Within PBEsol, TeSe7 (space group Pm-3m) is found to have a bulk modulus B0 of 78 GPa.

Within SevenNet-0 (machine-learned potential), MgZnGe₂O₆ (space group Cm, monoclinic) is found to have a formation enthalpy of -1.70 eV atom⁻¹.

a GeSi₂(112̄0) slab (space group P3m1, trigonal) (3.9 Å film with H-terminated surfaces) was studied in r2SCAN, where its surface energy γ relative to the bulk crystal and gas-phase H₂ equals 0.182 J m⁻².

A sheet of TaMoAs2I2 (space group Cm) (1 layer) was studied in PBE+D3(BJ) (remark: doubtful), where its work function φ equals 3.38 eV.

The (110) surface of galena (PbS) (space group Fm-3m) (8.5 Å film) was studied in WC, where its theoretical bandgap equals 1.33 eV. When bulk PbS (NaCl type, Fm-3m) is measured, the band gap is 0.42 eV (300 K, direct).

TaMnRuAl (space group F4̄3m, cubic) was studied in PBEsol, where its largest local spin magnetic moment μ_spin equals 0.820 μB.

Within PBE0@PBE, a (1 0 0)-oriented surface of zirconium(IV) silicate (ZrSiO₄) (space group I4₁/amd, tetragonal) (film thickness 9.9 Å) is found to have a theoretical bandgap of 7.08 eV. In experiments on bulk ZrSiO4 (I41/amd), the band gap is 7.1 eV (estimate from synchrotron-excited luminescence spectra).

SnSiO4 (space group P-421m) was studied in PBEsol, where its formation enthalpy equals -2.19 eV atom⁻¹.

A neutral Al vacancy (next to 4 As) in Al3As2Sb (space group P3m1) (24-atom cell, from the pure elements) was studied in r2SCAN (remark: doubtful), where its formation energy E_f equals 3.92 eV.

Within r2SCAN+D3(BJ), a two-dimensional structure of Zr₂SSe₃ (space group Cm, monoclinic) (3-layer) (remark: doubtful) is found to have an E_vac − E_CBM of 5.21 eV.

A neutral Zr vacancy in AlB2-type ZrB2 (space group P6/mmm) (24-atom cell) was studied in PBE, where its average DOS within approximately ±0.4 eV of the Fermi level equals 0.185 states/eV per atom.

a zincblende SiGe(1 1 0) slab (5.9 Å film with H-terminated surfaces) was studied in PBE0@PBE, where its theoretical bandgap equals 2.82 eV. As measured, Si0.5Ge0.5 (alloy, amorphous) has an optical gap of 1.45 eV (film, hydrogenated a-Si,Ge:H, about 50 at.% Ge, glow discharge, Tauc plot).

Within PBE0@PBE, HfSnS₄ (space group I4₁/a, tetragonal) is found to have a theoretical bandgap of 1.66 eV.

A sheet of ZrPtSe4 was studied in HSE06@PBE, where its E_vac − E_CBM equals 4.62 eV.

Within LDA, the (11-20) surface of Mg2STe (space group P3m1) (8.6 Å film) (remark: doubtful: it includes the strain energy of another functional's geometry) is found to have a surface energy γ of 0.46 J m⁻².

The (100) surface of In3Ga2 (space group I4/mmm) (3.4 Å film) was studied in PBE, where its ⟨dNN⟩ equals 3.047 Å, its z_max − z_min of the slab's atomic positions equals 3.020 Å and its minimum interatomic distance equals 2.961 Å.